Q: What does DFT-r2SCAN give for Ga₂AuBa (No. 63)?
A: The volume per atom is 24.8 A^3/atom.

Task: estimate the DFT-HSE06 result for ZnCd₃STe₃ (No. 38).
Answer: volume per atom 31.1 A^3/atom

Q: What does DFT-PBEsol give for CuNaC₂ (No. 123)?
A: The volume per atom is 16.9 A^3/atom.

Task: estimate the DFT-PBEsol result for PtTiSO₃ (No. 8).
Answer: volume per atom 12.4 A^3/atom

Task: estimate the r²SCAN+rVV10 result for PdCr₂Te₆ (No. 162).
Answer: volume per atom 25.8 A^3/atom

Q: What does SevenNet-l3i5 (machine-learned potential) give for CoW₂ (No. 140)?
A: The volume per atom is 14.2 A^3/atom.

Q: What does PET-OMat-S (machine-learned potential) give for CrTi₃N₄ (No. 166)?
A: The volume per atom is 9.4 A^3/atom.

Task: estimate the DFT-r2SCAN result for AlAg₂Pd₂ (No. 139).
Answer: volume per atom 15.5 A^3/atom

Q: What does DFT-PBEsol give for CoTi₄Ge₃ (No. 140)?
A: The volume per atom is 14.5 A^3/atom.

Q: What does DFT-r2SCAN give for AlAg₂Ti (No. 225)?
A: The volume per atom is 16.4 A^3/atom.

Task: estimate the PET-OMAD-S (machine-learned potential) result for Ru₂Mo₄NbTi (No. 166).
Answer: volume per atom 15.0 A^3/atom

Q: What does DFT-HSE06 give for NiIr₂Ti₃Si₃ (No. 189)?
A: The volume per atom is 13.7 A^3/atom.

Experiment gives CuYS2 (Pnma) a volume of 21.06 Å³/atom (diffraction).
Q: What does PET-OMAD-S (machine-learned potential) give for CuYS₂ (No. 62)?
A: The volume per atom is 20.0 A^3/atom.

Task: estimate the DFT-HSE06 result for CuAgZnSiS4 (Pc).
Answer: volume per atom 19.6 A^3/atom

Q: What does DFT-r2SCAN give for In₃AlGaBP₆ (No. 8)?
A: The volume per atom is 21.2 A^3/atom.

Q: What does DFT-PBEsol give for TlCd₂AgS₄ (No. 121)?
A: The volume per atom is 24.8 A^3/atom.

Q: What does SOGGA give for Bi₂AuTe (No. 166) (remark: doubtful: it relaxed to a cell whose proportions differ from the given one's by over 8%)?
A: The volume per atom is 27.7 A^3/atom.

Task: estimate the DFT-PBEsol result for cadmium hafnate (No. 148).
Answer: volume per atom 13.0 A^3/atom

Task: estimate the DFT-PBEsol result for CuAg₄Mg₅ (No. 123).
Answer: volume per atom 17.2 A^3/atom

Task: estimate the DFT-r2SCAN result for Pt₂OCl₂ (No. 141).
Answer: volume per atom 20.9 A^3/atom

Task: estimate the r²SCAN+rVV10 result for SbScO₃ (No. 160).
Answer: volume per atom 14.6 A^3/atom

Q: What does DFT-r2SCAN give for CdAg₅ (No. 12)?
A: The volume per atom is 17.8 A^3/atom.

Task: estimate the EAM (force field) result for Ag₅Au₄ (No. 139).
Answer: volume per atom 16.9 A^3/atom

Q: What does DFT-PBEsol give for CuPd₃Fe (No. 63)?
A: The volume per atom is 13.5 A^3/atom.

Task: estimate the EAM (force field) result for Al₂CuNi (No. 225).
Answer: volume per atom 13.7 A^3/atom

When Y2Si2O7 (C2/m) is measured, the volume is 12.91 Å³/atom (100 K, diffraction).
Task: estimate the TM result for yttrium disilicate (No. 96).
Answer: volume per atom 12.2 A^3/atom

Q: What does DFT-r2SCAN give for Zn₂Rh₄Sc₂B (No. 139)?
A: The volume per atom is 14.2 A^3/atom.

Q: What does PET-OMAD-S (machine-learned potential) give for AuRbK₃Br₂Cl (No. 6)?
A: The volume per atom is 35.5 A^3/atom.

Q: What does MACE-MPA-0+D3(BJ) (machine-learned potential) give for lanthanum diselenide (No. 71)?
A: The volume per atom is 28.1 A^3/atom.

Q: What does DFT-PBEsol give for SrGeN2 (P21/c)?
A: The volume per atom is 15.0 A^3/atom.

Task: estimate the EAM (force field) result for CuAu₂ (No. 189).
Answer: volume per atom 14.8 A^3/atom

Task: estimate the PET-OMat-S (machine-learned potential) result for Sn₄AuSb₅ (No. 69).
Answer: volume per atom 28.3 A^3/atom